| formula | space group | system | theory | remark | result | measured |
|---|---|---|---|---|---|---|
| magnesium mercury fluoride (MgHg2F6) | P-31m | - | CHGNet 0.3.0 (machine-learned potential) | - | elastic modulus C11 96.21 GPa; elastic modulus C12 82.08 GPa; elastic modulus C13 58.74 GPa; elastic modulus C33 67.85 GPa; elastic modulus C44 -13.72 GPa | - |
| intermetallic Mo5Ru3Ni2 | Cm | at p = 5 GPa | r2SCAN meta-GGA | - | a 9.941 Å; b lattice parameter 2.687 Å; c 10.31 Å; theoretical density 10.88 g/cc; average nearest-neighbor distance ⟨dNN⟩ 2.573 Å; shortest Ni nearest-neighbour distance 2.507 Å | - |
| lithium manganese zirconium selenide (Li2MnZrSe4) | P2/m | collinear AFM, moments changing sign from one (100) plane to the next | HSE06 hybrid DFT | - | computed band gap 0.79 eV | - |
| TaNbCo3Al3 | P4mm | +1% biaxial strain in the (001) plane | MACE-MPA-0 (machine-learned potential) | - | V/N 14.0 Å³/atom | - |
| cesium iron fluoride (CsFeF6) | R-3 | - | MS1 | - | harmonic mean of the directional hole effective masses 6.049 m0; maximum local spin moment 2.364 Bohr magnetons | - |
| yttrium germanide (YGe3) | Cmcm | at p = 6 GPa | HSE06 hybrid DFT | - | average DOS within approximately ±0.2 eV of the Fermi level 0.276 states/eV per atom | - |
| magnesium lead mercury telluride (MgPbHg2Te4) | I-42m | - | PET-MAD-S 1.6+D3(BJ) (machine-learned potential) | - | bulk elastic modulus 36 GPa | - |
| rubidium sodium barium phosphide (RbNaBa2P2) | P-4m2 | - | PET-OMat-S (machine-learned potential) | - | elastic modulus C44 4.13 GPa; Poisson's ratio (Voigt–Reuss–Hill average) 0.360; aggregate compressional wave velocity VP 3.296 km/s; polycrystalline shear wave velocity 1.540 km/s; elastic-constant Debye temperature TD 155.6 K | - |
| intermetallic ScLi4Sn | F-43m | - | RPA@r²SCAN | - | ΔHf -0.13 eV atom⁻¹ | - |
| VHf3S4Te4 | P3m1 | - | r²SCAN+rVV10 | - | average DOS within approximately ±0.4 eV of the Fermi level 0.323 states/eV per atom; electron spin polarization in an energy window around EF 38.78 %; maximum local spin moment 1.633 Bohr magnetons | - |
| In5AlP5Bi | P3m1 | - | TM | - | average DOS within approximately ±0.4 eV of the Fermi level 0.160 states/eV per atom | - |
| intermetallic Co4NiCu3 | R-3m | (10-10) in-plane biaxial strain of +1%, no out-of-plane cell relaxation | EAM (force field) | - | energy difference ΔE with respect to the unstrained lattice 2.508 meV/atom; mean in-plane stress σ∥ (positive = tensile) 3.360 GPa | - |
| Sb2O3 | Pmmn | - | optB88-vdW | - | V/N 16.7 Å³/atom | Sb2O3 (Fd-3m): volume = 17.17 Å³/atom (diffraction) |
| intermetallic Co3Zn4 | R-3m | - | DFT-LDA | - | net spin moment 0.46 μB/atom | - |
| intermetallic TaPd | Pm-3m | - | SevenNet-0 (machine-learned potential) | - | relative energy E_rel (reference: P4/nmm structure) 189.3 meV/atom | - |
| K2AlH5 | P4/mmm | - | DSH | - | computed band gap 4.85 eV | - |
| gadolinium copper germanide (GdCu2Ge2) | I4/mmm | - | r2SCAN meta-GGA | - | average DOS within approximately ±0.2 eV of the Fermi level 0.228 states/eV per atom; electron spin polarization in an energy window around EF -4.27 %; maximum local spin moment 6.814 Bohr magnetons | - |
| chromium ruthenium phosphide (CrRuP) | Pnma | at p = 7.5 GPa | WC | - | maximum local spin moment 2.551 Bohr magnetons | - |
| Sn4S2OSe3Te2 | Pm | +0.8% biaxial strain in the (001) plane | rev-vdW-DF2 | - | average DOS within approximately ±0.4 eV of the Fermi level 0.301 states/eV per atom; energy difference ΔE with respect to the unstrained lattice 1.064 meV/atom; mean in-plane stress σ∥ (positive = tensile) 0.830 GPa | - |
| SnAg2BaSe3Te | P1 | biaxial ε∥ = -2%, (001) plane | DFT (PBEsol) | - | strong-absorption onset (α = 10 μm⁻¹) 1.563 eV; optical reflectivity at a wavelength of 589 nm 38.65 %; refractive index at 589 nm 3.939; k at 589 nm 1.136; refractive index at 193 nm 1.439; k at 193 nm 2.013 | - |
| intermetallic Ta4Al23 | P63/mmc | - | SevenNet-0 (machine-learned potential) | - | bulk elastic modulus 95 GPa | - |
| CdLi2SiS2Se2 | Fmm2 | - | DFT (PBEsol) | - | static dielectric constant κ 8.3 | - |
| CdZn2STe2 | C222 | - | DFT (PBEsol) | - | ΔHf -0.34 eV atom⁻¹ | - |
| intermetallic NpBi2 | Cmce | - | MACE-MPA-0 (machine-learned potential) | - | V/N 30.3 Å³/atom | - |
| Sc4Cu4Se7S | Imm2 | - | DFT (PBEsol) | - | harmonic mean of the directional hole effective masses 1.099 m0 | - |
| strontium silver arsenide (SrAgAs) | Immm | - | rSCAN | doubtful: it includes the strain energy of another functional's geometry | ΔHf -0.75 eV atom⁻¹ | - |
| cesium rubidium mercury antimonide (Cs2Rb2HgSb2) | R-3m | biaxial ε∥ = +2%, (0001) plane | r2SCAN meta-GGA | - | harmonic mean of the directional hole effective masses 1.319 m0; energy difference ΔE with respect to the unstrained lattice 2.650 meV/atom; mean in-plane stress σ∥ (positive = tensile) 0.407 GPa | - |
| MnMgTeO6 | P312 | at p = 2 GPa | DFT-LDA | not the ground state | net spin moment 0.33 μB/atom | - |
| C4H5BrN2O | P-1 | - | rVV10 | - | computed smallest valence-to-conduction band gap at the same k-point 3.644 eV | - |
| chalcopyrite GaCuSe2 | I-42d | biaxial ε∥ = +0.8%, (110) plane | HSE06 hybrid DFT | - | V/N 22.4 Å³/atom | unstrained GaCuSe2 (I-42d): volume = 21.76 Å³/atom (293 K, diffraction) |
| Ge7Se6Te | C2/m | - | DFT (PBEsol) | - | V/N 22.1 Å³/atom | - |
| CaIrO3-type Al2O3 | - | - | HSE06+BSE | - | n at 589 nm including e–h interaction 1.849 | Al2O3 (sapphire, R-3c): refractive index = 1.769 (at 589.3 nm, 293 K) |